Task: estimate the WC result for LiGaC (F-43m) (on the lattice of LiAlC).
Answer: calculated bandgap energy 0.9 eV

Task: estimate the vdW-DF3-opt1 result for orthorhombic Cd2Ag3 (Immm) (-1.5% uniaxial strain along [001]).
Answer: calculated bandgap energy 0.0 eV

Q: What does DFT-PBEsol give for cubic Cs2SrCdCl6 (Fm-3m)?
A: The calculated bandgap energy is 4.2 eV.

Q: What does DFT-HSE06 give for C54 titanium disilicide (Fddd) (-1% biaxial strain in the (010) plane)?
A: The calculated bandgap energy is 0.0 eV.
As measured, unstrained TiSi2 (Fddd) has a band gap of 0 eV (a metal, no gap).

Q: What does DFT-HSE06 give for monoclinic Ba5SrS2Se4 (C2/m)?
A: The calculated bandgap energy is 2.9 eV.

Q: What does DFT-HSE06 give for MgCdZnO3 (P-3m1) (-3% uniaxial strain along [0001])?
A: The calculated bandgap energy is 2.8 eV.

Task: estimate the DFT-HSE06 result for triclinic ZnCuSn2P3Sb (P1).
Answer: calculated bandgap energy 0.0 eV

Q: What does DFT-HSE06 give for triclinic LiAgIn2Se3Te (P1)?
A: The calculated bandgap energy is 1.7 eV.